First-principles data

crystal & symmetry & system & measured & theory & result \\
\hline
trigonal magnesium cadmium zinc oxide (MgCd$_{3}$Zn$_{4}$O$_{8}$) & P3m1, #156 & - & - & DFT-PBE & lattice parameter along the a axis 3.397 Å; c-axis lattice parameter 22.43 Å \\
trigonal indium gallium antimonide (InGaSb$_{2}$) & P3m1, #156 & - & - & DFT-PBEsol & lattice parameter along the a axis 4.455 Å; c-axis lattice parameter 7.356 Å \\
ScSbO4 & I-4 & - & - & DFT-PBEsol & lattice parameter along the a axis 6.042 Å; c-axis lattice parameter 8.693 Å \\
rock-salt ZrN & Fm-3m & - & a = 4.62 Å (NaCl type (B1)), density 7.4 g/cm³ & DFT-PBE & lattice parameter along the a axis 4.601 Å; volumetric mass density 7.177 g/cm3; ⟨d$_{NN}$⟩ 2.300 Å; mean interatomic distance between zirconium and its 6 nearest neighbouring atoms 2.300 Å \\
cristobalite-like GeSe$_{2}$ & I-42d, #122 & - & a = 5.731, c = 9.691 Å (powder X-ray diffraction); GeSe2 (layered, α-GeS2 type, P21/c): density 4.39 g/cm³ & DFT-PBEsol & lattice parameter along the a axis 5.761 Å; c-axis lattice parameter 9.642 Å; volumetric mass density 4.786 g/cm3; ⟨d$_{NN}$⟩ 2.378 Å; smallest interatomic separation 2.378 Å \\
trigonal Cd$_{2}$PCl & P3m1, #156 & Bi incorporated on the Cd sublattice (3-fold site), 16.7% Bi & - & PBE+D3(BJ) & lattice parameter along the a axis 4.216 Å; c-axis lattice parameter 7.587 Å; doped-site bond distance d$_{avg}$, averaged over the 3 nearest neighbours 2.637 Å; lattice volume change on a per-atom basis 5.677 % \\
orthorhombic cobalt nickel silicide (CoNi$_{3}$Si$_{8}$) & Pmmm, #47 & Fe incorporated on the Ni sublattice (site 2 of 2), 1 in 6 & - & DFT (LDA) & lattice parameter along the a axis 3.748 Å; unit-cell parameter b 5.319 Å; c-axis lattice parameter 7.534 Å; doped-site bond distance d$_{avg}$, averaged over the 8 nearest neighbours 2.282 Å; lattice volume change on a per-atom basis -0.601 % \\
monoclinic magnesium cadmium oxide (MgCd$_{3}$O$_{4}$) & Cm, #8 & - & - & DFT-PBE & lattice parameter along the a axis 12.95 Å; unit-cell parameter b 3.545 Å; c-axis lattice parameter 6.182 Å; volumetric mass density 5.651 g/cm3; ⟨d$_{NN}$⟩ 2.106 Å; angle β between the conventional lattice vectors a and c 118.2 deg \\
marcasite RuP$_{2}$ & - & - & a = 5.117, b = 5.891, c = 2.871 Å (diffraction, on the paper's own axes), density 6.261 g/cm³ (x-ray) & DFT-PBEsol & lattice parameter along the a axis 5.110 Å; unit-cell parameter b 5.874 Å; c-axis lattice parameter 2.863 Å; volumetric mass density 6.301 g/cm3; ⟨d$_{NN}$⟩ 2.273 Å; smallest interatomic separation 2.241 Å \\
trigonal Zn$_{2}$Cd$_{2}$Se$_{3}$Te & P3m1, #156 & Al incorporated on the Cd sublattice (next to 3 Se and 1 Te), 12.5% Al & - & DFT-PBEsol & lattice parameter along the a axis 4.217 Å; c-axis lattice parameter 13.84 Å; doped-site bond distance d$_{avg}$, averaged over the 4 nearest neighbours 2.508 Å; lattice volume change on a per-atom basis -0.115 % \\
monoclinic Nb$_{2}$W$_{2}$SSe$_{7}$ & Pm, #6 & Br incorporated on the Se sublattice (site 7 of 7), 1 in 14 & - & PBE+D3(BJ) & lattice parameter along the a axis 5.766 Å; unit-cell parameter b 3.330 Å; c-axis lattice parameter 12.68 Å; doped-site bond distance d$_{avg}$, averaged over the 3 nearest neighbours 2.660 Å; lattice volume change on a per-atom basis 0.474 % \\
trigonal scandium indium gallium nitride (ScInGaN$_{3}$) & P3m1, #156 & Zn incorporated on the Ga sublattice, 1 in 4 & - & DFT-PBEsol & lattice parameter along the a axis 3.169 Å; c-axis lattice parameter 7.629 Å; doped-site bond distance d$_{avg}$, averaged over the 6 nearest neighbours 2.221 Å; lattice volume change on a per-atom basis 0.377 % \\
hexagonal tungsten molybdenum telluride (W$_{3}$MoTe$_{8}$) & P-6m2, #187 & - & - & rev-vdW-DF2 & lattice parameter along the a axis 3.535 Å; c-axis lattice parameter 28.21 Å \\
zirconium carbide (ZrC) & - & (001) thin film, about 12 Å thick & - & DFT-PBE & lattice parameter along the a axis 3.330 Å; ⟨d$_{NN}$⟩ 2.306 Å; out-of-plane distance between the outermost atoms 9.397 Å \\
monoclinic gallium aluminum nitride (GaAlN$_{2}$) & Cm, #8 & C incorporated on the N sublattice (site 4 of 6), 1 in 18 & - & DFT-PBE & lattice parameter along the a axis 11.71 Å; unit-cell parameter b 3.178 Å; c-axis lattice parameter 7.545 Å; doped-site bond distance d$_{avg}$, averaged over the 4 nearest neighbours 1.970 Å; lattice volume change on a per-atom basis 0.862 % \\
IrAl5Cu & P-6m2 & Au substituting for Al (site 6 of 6), 10% Au & - & DFT-PBE & lattice parameter along the a axis 2.871 Å; c-axis lattice parameter 30.39 Å; doped-site bond distance d$_{avg}$, averaged over the 12 nearest neighbours 2.904 Å \\
CsCl-type RuSi & Pm-3m, #221 & Ga incorporated on the Si sublattice, 1 in 16 & - & DFT-PBE & lattice parameter along the a axis 2.939 Å; doped-site bond distance d$_{avg}$, averaged over the 8 nearest neighbours 2.588 Å; lattice volume change on a per-atom basis 0.343 % \\
rhombohedral indium copper oxide (InCu$_{3}$O$_{2}$) & R-3m, #166 & - & - & DFT-PBEsol & lattice parameter along the a axis 5.746 Å; c-axis lattice parameter 9.724 Å \\
orthorhombic Sn$_{3}$GeSi$_{2}$N$_{8}$ & Imm2, #44 & Bi incorporated on the Sn sublattice (6-fold site), 1 in 6 & - & DFT-PBEsol & lattice parameter along the a axis 5.989 Å; unit-cell parameter b 6.174 Å; c-axis lattice parameter 8.549 Å; doped-site bond distance d$_{avg}$, averaged over the 6 nearest neighbours 2.223 Å; lattice volume change on a per-atom basis 2.643 % \\
trigonal SnSSe & P3m1, #156 & N incorporated on the S sublattice (site 1 of 2), 1 in 8 & - & PBE+D3(BJ) & lattice parameter along the a axis 3.727 Å; c-axis lattice parameter 11.69 Å; doped-site bond distance d$_{avg}$, averaged over the 3 nearest neighbours 2.218 Å; lattice volume change on a per-atom basis -2.694 % \\
C15 HfV2 & Fd-3m & Y substituting for Hf, 1 in 8 & - & DFT-PBEsol & lattice parameter along the a axis 7.270 Å; doped-site bond distance d$_{avg}$, averaged over the 16 nearest neighbours 3.153 Å; lattice volume change on a per-atom basis 2.345 % \\
orthorhombic tungsten vanadium carbide (WVC$_{2}$) & Pmm2, #25 & - & - & DFT-PBEsol & lattice parameter along the a axis 2.759 Å; unit-cell parameter b 2.854 Å; c-axis lattice parameter 4.932 Å \\
hexagonal manganese telluride (MnTe) & P6$_{3}$/mmc, #194 & - & MnTe (hexagonal, P63/mmc): density 6 g/cm³ (298 K) & DFT (LDA) & lattice parameter along the a axis 3.957 Å; c-axis lattice parameter 5.095 Å; volumetric mass density 8.775 g/cm3; ⟨d$_{NN}$⟩ 2.581 Å; smallest interatomic separation 2.547 Å \\
orthorhombic zirconium oxide (ZrO$_{2}$) & Ccce, #68 & N incorporated on the O sublattice, under -3.6% of biaxial strain in the (110) plane, 6.25% N & - & DFT-PBE & lattice parameter along the a axis 4.939 Å; unit-cell parameter b 5.226 Å; c-axis lattice parameter 5.090 Å; doped-site bond distance d$_{avg}$, averaged over the 10 nearest neighbours 2.428 Å; lattice volume change on a per-atom basis 0.561 % \\
rhombohedral gallium zinc indium oxide (GaZnInO$_{4}$) & R3m, #160 & P incorporated on the O sublattice (next to 1 Ga and 3 In), 1 in 16 & - & DFT-r2SCAN & lattice parameter along the a axis 3.342 Å; c-axis lattice parameter 26.56 Å; doped-site bond distance d$_{avg}$, averaged over the 4 nearest neighbours 2.392 Å; lattice volume change on a per-atom basis 5.072 % \\
SiO2 & I41/amd & Ge substituting for Si, 1 in 10 & - & DFT-PBEsol & lattice parameter along the a axis 3.539 Å; c-axis lattice parameter 8.562 Å; doped-site bond distance d$_{avg}$, averaged over the 6 nearest neighbours 1.867 Å; lattice volume change on a per-atom basis 2.047 % \\
2H-GaAs & - & S incorporated on the As sublattice, under -1.2% of biaxial strain in the (0001) plane, 1 in 36 & - & DFT-PBE & lattice parameter along the a axis 4.001 Å; c-axis lattice parameter 6.682 Å; doped-site bond distance d$_{avg}$, averaged over the 4 nearest neighbours 2.492 Å; lattice volume change on a per-atom basis -0.213 % \\
3R-NbS$_{2}$ & - & - & a = 3.33, c = 17.891 Å (rhombohedral), density 4.4 g/cm³ (rhombohedral, 298 K) & rev-vdW-DF2 & lattice parameter along the a axis 3.322 Å; c-axis lattice parameter 18.06 Å; volumetric mass density 4.532 g/cm3; ⟨d$_{NN}$⟩ 2.476 Å; average spacing between adjacent layers 6.019 Å \\
rhombohedral InAl$_{3}$AsSb$_{3}$ & R3m, #160 & Zn incorporated on the In sublattice, 1 in 4 & - & DFT-r2SCAN & lattice parameter along the a axis 4.308 Å; c-axis lattice parameter 42.75 Å; doped-site bond distance d$_{avg}$, averaged over the 4 nearest neighbours 2.608 Å; lattice volume change on a per-atom basis -1.785 % \\
monoclinic KAgSiO$_{3}$ & C2/c, #15 & - & - & DFT-PBEsol & lattice parameter along the a axis 6.128 Å; unit-cell parameter b 10.98 Å; c-axis lattice parameter 5.059 Å; volumetric mass density 4.388 g/cm3; ⟨d$_{NN}$⟩ 1.885 Å; angle β between the conventional lattice vectors a and c 97.13 deg \\
orthorhombic hafnium tin oxide (HfSn$_{3}$O$_{8}$) & C222, #21 & - & - & DFT-r2SCAN & lattice parameter along the a axis 5.635 Å; unit-cell parameter b 10.39 Å; c-axis lattice parameter 5.635 Å \\
rhombohedral indium aluminum oxide (InAl$_{3}$O$_{6}$) & R3, #146 & Ga incorporated on the Al sublattice (site 1 of 3), 1 in 12 & - & DFT-PBE & lattice parameter along the a axis 5.020 Å; c-axis lattice parameter 13.47 Å; doped-site bond distance d$_{avg}$, averaged over the 6 nearest neighbours 2.018 Å; lattice volume change on a per-atom basis 0.701 % \\